Ru$_2$LaSi$_2$N in I4/mmm, +3% strain applied along the [110] axis
functional: HSE06
theoretical energy gap: 0.00 eV

CuBS$_2$ in I$\bar{4}$2d
functional: PBEsol
theoretical energy gap: 1.63 eV
measured: band gap 3.61 eV (powder, UV-Vis diffuse reflectance)

Si$_3$C in P$\bar{3}$m1
functional: HSE12s
theoretical energy gap: 0.00 eV

Ti2VGeSi5 in C2
functional: LDA
theoretical energy gap: 0.00 eV

V$_2$InLuO$_8$ in I$\bar{4}$
functional: HSE06
theoretical energy gap: 3.68 eV

Ga$_6$AsP$_3$Sb$_2$ in P1
functional: PBEsol+D3
theoretical energy gap: 0.50 eV

In2BP3 in I-4m2, -0.5% biaxial strain in the (001) plane
functional: mTASK
theoretical energy gap: 1.02 eV

ordered Ge$_{0.75}$Si$_{0.25}$ in P$\bar{4}$m2, +1.5% strain applied along the [001] axis
functional: HSE06
theoretical energy gap: 0.87 eV

ordered Ba$_{0.8}$Sr$_{0.2}$O in I4/m, sheared by +2.25% between the [110] and [001] axes
functional: MN15
theoretical energy gap: 4.95 eV

In$_2$AgLiSe$_3$S in P1
functional: HSE06
theoretical energy gap: 1.91 eV

TaHfCSb in P$\bar{6}$m2
functional: HSE06
theoretical energy gap: 0.00 eV

ZrSnCl$_6$ in R$\bar{3}$
functional: TASK
theoretical energy gap: 3.19 eV

Zn$_3$MgSeSTe$_2$ in Pm
functional: PBEsol
theoretical energy gap: 0.90 eV

LaSbO$_4$ in I4$_1$/a
functional: r²SCAN
theoretical energy gap: 3.49 eV

LuY$_2$La$_3$Se$_3$S$_3$ in Cm
functional: r2SCAN+SOC
theoretical energy gap: 0.00 eV

SrBa$_2$O$_3$ in P$\bar{3}$m1
functional: r2SCAN0
theoretical energy gap: 4.71 eV